Calculated properties

Calculations on Sn5SiGe6 (#157) (-1% biaxial strain in the (0001) plane) with GGA-PBE yield an atomic volume of 28.0 Å³ per atom. Calculations on NaSn2As2 (#166) with optB88-vdW yield a N(E) within ~0.2 eV of E_F of 0.340 states/eV per atom. With r²SCAN, we obtain for SrAl2ZrO6 (#155) a calculated E_g of 3.95 eV. With GGA-PBE, we obtain for TaVN2 (#123) (at 5 GPa) an atomic volume of 9.8 Å³ per atom. Calculations on a 2D sheet of SnMoSe4 (+2.4% uniaxial strain in its plane, at right angles to a shortest lattice vector) with LDA yield a work function Φ of 5.42 eV. Calculations on KGaGeO4 (#173) with MACE-MPA-0+D3(BJ) (machine-learned potential) yield a frequency of the lowest Γ-point optical mode (negative values denote imaginary frequencies) of -72.87 cm-1. Calculations on CuZn2AlS4 (#121) with PET-MAD-S 1.6 (machine-learned potential) (remark: without LO-TO splitting) yield an ω_max(Γ) of 422 cm-1. Calculations on alpha-scandium with PET-OMat-S (machine-learned potential) yield a frequency of the lowest Γ-point optical mode (negative values denote imaginary frequencies) of 126.2 cm-1. Calculations on LaScO3 (lanthanum scandate) (#156) with MACE-MPA-0 (machine-learned potential) yield a frequency of the lowest Γ-point optical mode (negative values denote imaginary frequencies) of -78.90 cm-1. With GGA-PBEsol, we obtain for hcp silver (#194) (started as hcp) an out-of-plane (c-axis) ρλ product of 8.664 10⁻¹⁶ Ω m² and an E − E(P63/mmc) of 1.56 meV atom⁻¹. Experiment gives GaAs (zincblende, F-43m) a band gap of 1.42 eV (298 K). Calculations on rock-salt gallium arsenide with PW91 yield a calculated E_g of 0.00 eV. Calculations on pyrite-type zinc diselenide (#205) with GGA-PBEsol yield a Hill-averaged shear modulus G_H of 30.59 GPa, a VRH-averaged elastic modulus E of 80.13 GPa, an elastic constant C11 of 98.11 GPa, an elastic constant C12 of 56.22 GPa and an elastic constant C44 of 39.43 GPa. Measurements on InN (F-43m) find a highest zone-centre phonon of 457 cm⁻¹ (film, Raman scattering). Calculations on wurtzite InN (P63mc) (+1.5% biaxial strain in the (10-10) plane, other dimensions held) with PET-OMat-S (machine-learned potential) (remark: without LO-TO splitting) yield an ω_max(Γ) of 508 cm-1. With GGA-PBEsol, we obtain for TaNbW2Mo2 (#38) (-1% uniaxial strain along [010]) a longest center-to-vertex distance in the Ta coordination polyhedron of 2.797 Å and an average transverse strain of 0.323 %. With PBE+U, we obtain for InNiHfF7 (Cmcm) a net magnetization of 0.20 Bohr magnetons per atom. Calculations on TlHg3O2 (Pmma) with MACE-MPA-0 (machine-learned potential) (remark: doubtful: it relaxed to a cell whose proportions differ from the given one's by over 8%) yield an atomic volume of 22.9 Å³ per atom.